Calculated properties

* zinc-blende SiGe (F-43m), +0.8% biaxial strain in the (001) plane: PBE computed direct band gap 1.507 eV
* rock-salt MgS (Fm-3m): BLYP+D3 computed direct band gap 3.680 eV
* Y2ScGaN4 (P2/m): PBE computed direct band gap 0.522 eV
* cobalt blue (CoAl2O4): HSE06 computed direct band gap 5.161 eV, maximum site-projected spin moment 2.493 μB; vs lab value: ordered moment = 1.9 μB (spinel, for Co, collinear, along [001]); CoAl2O4 (Fd-3m): band gap = 3.9 eV (powder, nanostructure, diffuse reflectance)